1. TiAl$_{3}$O$_{6}$ (R3, no. 146): DFT-PBEsol cell volume per atom 9.1 Å^3/atom
2. YNiSb (F-43m, no. 216): DFT-PBE cell volume per atom 21.5 Å^3/atom; vs experiment: volume = 20.96 Å³/atom (diffraction)
3. InS (C2/m): PET-OMat-S+D3(BJ) (machine-learned potential) cell volume per atom 22.4 Å^3/atom; vs experiment: InS (Pnnm): volume = 23.29 Å³/atom (diffraction)
4. 1T-rhodium ditelluride, -1.2% biaxial strain in the (0001) plane: DFT-PBEsol cell volume per atom 23.1 Å^3/atom; vs experiment: unstrained RhTe2 (Pa-3): volume = 22.27 Å³/atom (diffraction)
5. Mn$_{2}$CuAuIn$_{8}$ (P422, no. 89), +2% uniaxial strain along [110]: DFT-PBE cell volume per atom 21.6 Å^3/atom
6. LiPdCd$_{2}$ (Fm-3m, no. 225), at 5 GPa: PET-MAD-S 1.6 (machine-learned potential) cell volume per atom 16.1 Å^3/atom
7. WRu$_{6}$ (I4/mmm, no. 139): PET-OMat-S (machine-learned potential) cell volume per atom 14.2 Å^3/atom
8. indium mononitride: DFT (LDA) cell volume per atom 15.1 Å^3/atom; vs experiment: volume = 15.39 Å³/atom (diffraction)
9. Pd$_{3}$Co$_{5}$Si$_{8}$ (Cm, no. 8): DFT-PBE cell volume per atom 13.0 Å^3/atom
10. CSi$_{7}$ (R3, no. 146): DFT-PBEsol cell volume per atom 15.6 Å^3/atom
11. Zr$_{4}$C$_{3}$N (R-3m, no. 166): DFT-PBEsol cell volume per atom 12.5 Å^3/atom
12. silicon(IV) oxide (Ima2, no. 46), -1% biaxial strain in the (001) plane: WC cell volume per atom 16.9 Å^3/atom; vs experiment: unstrained SiO2 (P3221): volume = 12.55 Å³/atom (diffraction)
13. Zr2TiSiO8 (I-4m2): SevenNet-l3i5 (machine-learned potential) cell volume per atom 12.0 Å^3/atom
14. chromium(III) nitride (P6$_{3}$/mmc, no. 194): SevenNet-l3i5 (machine-learned potential) cell volume per atom 8.0 Å^3/atom; vs experiment: CrN (Fm-3m): volume = 8.92 Å³/atom (diffraction)
15. PtNiSi$_{2}$ (Pmn2$_{1}$, no. 31): PET-MAD-S 1.6 (machine-learned potential) cell volume per atom 13.6 Å^3/atom
16. ordered BaZr$_{0.5}$Ti$_{0.5}$O$_{3}$ (P4/mmm, no. 123), -3% uniaxial strain along [110]: PET-OMAD-S (machine-learned potential) cell volume per atom 13.4 Å^3/atom
17. HfSnO4 (Cmmm): DFT-r2SCAN cell volume per atom 12.3 Å^3/atom
18. CuNbO$_{3}$ (R-3c, no. 167), at 6 GPa: DFT (LDA) cell volume per atom 10.4 Å^3/atom; vs experiment: CuNbO3 (C2/m) at ambient pressure: volume = 13.54 Å³/atom (diffraction)
19. cubic barium metatitanate (Pm-3m, no. 221): DFT-PBE cell volume per atom 13.1 Å^3/atom; vs experiment: volume = 12.86 Å³/atom (diffraction)
20. Ni$_{4}$Ag$_{3}$In$_{3}$ (P2/m, no. 10): DFT-PBE cell volume per atom 17.4 Å^3/atom
21. Hf$_{2}$TaS$_{5}$Se (P3m1, no. 156): PBE+D3(BJ) cell volume per atom 20.9 Å^3/atom
22. GeSc$_{2}$TiO$_{6}$ (R3, no. 146), +1% biaxial strain in the (0001) plane: DFT (LDA) cell volume per atom 11.4 Å^3/atom
23. MnNbAs2 (P-3m1), +1% biaxial strain in the (0001) plane: DFT-PBE (remark: doubtful: it relaxed to a cell whose proportions differ from the given one's by over 8%) cell volume per atom 17.8 Å^3/atom
24. arsenous iodide (R-3, no. 148), at 1.5 GPa: PET-MAD-S 1.6+D3(BJ) (machine-learned potential) cell volume per atom 33.9 Å^3/atom; vs experiment: AsI3 (R-3) at ambient pressure: volume = 40.19 Å³/atom (diffraction)